DFT results

When a substitutional Be impurity at the Al site in BAlAs₂ (P3m1) (1 out of 9) is calculated with PBEsol, the cell length a is 3.619 Å, the lattice parameter c is 6.233 Å, the mean distance between the dopant and its 4 nearest neighbours is 2.207 Å and the relative change in volume per atom is -2.399 %. We ran PBE on VSi3C4 (P3m1) and found that its cell length a is 3.100 Å, its lattice parameter c is 10.37 Å, its density is 3.526 g/cc, its ⟨d_NN⟩ is 1.901 Å and its shortest interatomic contact is 1.888 Å. When a substitutional Zn impurity at the Mg site in LiMgPtSn (F4̄3m) (1 out of 8) is calculated with r2SCAN, the cell length a is 6.418 Å, the mean distance between the dopant and its 8 nearest neighbours is 2.705 Å and the relative change in volume per atom is -0.662 %. We ran PBE on a substitutional Mg impurity at the In site in In₂Ge₂O₇ (indium digermanate) (Fd3̄m) (1 out of 8) and found that its cell length a is 9.855 Å, its mean distance between the dopant and its 2 nearest neighbours is 2.077 Å and its relative change in volume per atom is -0.508 %. When a substitutional C impurity at the Ga site (site 2 of 4) in ordered GaSe₀.₇₅S₀.₂₅ (P3m1) (1 out of 16) is calculated with PBE+D3(BJ), the cell length a is 3.718 Å, the lattice parameter c is 15.66 Å, the mean distance between the dopant and its 4 nearest neighbours is 2.111 Å and the relative change in volume per atom is -2.277 %. We ran r2SCAN on ordered Ge₀.₁₂₅Si₀.₈₇₅ (Amm2) and found that its cell length a is 3.868 Å, its unit cell dimension b is 7.727 Å and its lattice parameter c is 10.92 Å. When ordered CdSe₀.₇₅Te₀.₂₅ (P3m1) ((0001) biaxial strain, ε_∥ = +2.4%) is calculated with PBE, the cell length a is 4.568 Å and the lattice parameter c is 14.30 Å. When a substitutional C impurity at the N site in wurtzite indium(III) nitride (P6₃mc) (x_C = 25%) is calculated with PBE, the cell length a is 3.577 Å, the lattice parameter c is 5.917 Å, the mean distance between the dopant and its 4 nearest neighbours is 2.231 Å and the relative change in volume per atom is 1.861 %. When TaNbO₅ (P2₁/m) is calculated with PBEsol, the cell length a is 3.843 Å, the unit cell dimension b is 7.704 Å and the lattice parameter c is 6.755 Å. We ran PBE on ordered TiGa₀.₅Al₀.₅ (Pmmm) and found that its cell length a is 2.823 Å, its unit cell dimension b is 4.032 Å and its lattice parameter c is 5.614 Å. When In substituting for Al in Ga3AlP3As (Amm2) (1 in 4) is calculated with PBE, the cell length a is 3.954 Å, the unit cell dimension b is 7.912 Å, the lattice parameter c is 11.18 Å, the mean distance between the dopant and its 4 nearest neighbours is 2.555 Å and the relative change in volume per atom is 1.554 %. When Ge substituting for Ga in CrGaO3 (R3c) (25% Ge) is calculated with r2SCAN, the cell length a is 5.029 Å, the lattice parameter c is 13.56 Å, the mean distance between the dopant and its 6 nearest neighbours is 1.940 Å and the relative change in volume per atom is 1.390 %. When a substitutional vanadium impurity at the Cr site in CrMnSb₂ (Pnnm) (x_V = 12.5%) is calculated with PBEsol, the cell length a is 5.564 Å, the unit cell dimension b is 6.899 Å, the lattice parameter c is 3.969 Å, the mean distance between the dopant and its 8 nearest neighbours is 2.723 Å and the relative change in volume per atom is 0.450 %. We ran PBE+D3(BJ) on NbMoSe2Te2 (P-6m2) and found that its cell length a is 3.394 Å and its lattice parameter c is 13.40 Å. When a substitutional Ge impurity at the Al site (next to 4 P) in ordered In₀.₅Al₀.₅P₀.₇₅As₀.₂₅ (Pmm2) (1 out of 8) is calculated with r2SCAN, the cell length a is 4.075 Å, the unit cell dimension b is 8.111 Å, the lattice parameter c is 5.749 Å, the mean distance between the dopant and its 4 nearest neighbours is 2.471 Å and the relative change in volume per atom is 0.801 %. We ran r2SCAN on Na₆S₅O (P31m) and found that its cell length a is 7.416 Å and its lattice parameter c is 5.291 Å. When a substitutional Co impurity at the Mn site in half-Heusler MnPtSn (F4̄3m) (1 out of 8) is calculated with PBEsol, the cell length a is 6.106 Å, the mean distance between the dopant and its 4 nearest neighbours is 2.613 Å and the relative change in volume per atom is -0.696 %. When ZrSn₃S₈ (R3̄m) is calculated with PBE, the cell length a is 7.470 Å and the lattice parameter c is 18.25 Å. When a substitutional N impurity at the S site (site 5 of 7) in ordered W₀.₅Mo₀.₅S₁.₇₅Te₀.₂₅ (P3m1) (1 out of 21) is calculated with r2SCAN+D3(BJ), the cell length a is 3.202 Å, the lattice parameter c is 25.04 Å, the mean distance between the dopant and its 3 nearest neighbours is 2.013 Å and the relative change in volume per atom is -1.051 %. We ran PBEsol on Hf substituting for Nb in NbReSi (P-62m) (11.1% Hf) and found that its cell length a is 6.827 Å, its lattice parameter c is 3.298 Å, its mean distance between the dopant and its 11 nearest neighbours is 2.808 Å and its relative change in volume per atom is 0.605 %. When C15 LaNi2 (Fd-3m) is calculated with PBE, the cell length a is 7.372 Å. Experimentally, LaNi2 (Fd-3m) has a = 7.247 Å (diffraction). When a substitutional In impurity at the Zn site (next to 4 S) in ordered Cd₀.₅Zn₀.₅S₀.₅Se₀.₅ (P3m1) (x_In = 12.5%) is calculated with PBE, the cell length a is 4.159 Å, the lattice parameter c is 13.60 Å, the mean distance between the dopant and its 4 nearest neighbours is 2.657 Å and the relative change in volume per atom is 2.642 %. We ran PBE on ordered Mg₀.₅Cd₀.₂₅Zn₀.₂₅S (I4̄2m) ((001) biaxial strain, ε_∥ = +1.2%) and found that its cell length a is 5.781 Å and its lattice parameter c is 11.09 Å. When Nb substituting for Ti in HfTiGa2As2 (C2) (1 in 6) is calculated with PBEsol, the cell length a is 5.113 Å, the unit cell dimension b is 8.647 Å, the lattice parameter c is 5.144 Å, the mean distance between the dopant and its 10 nearest neighbours is 2.831 Å and the relative change in volume per atom is 0.059 %.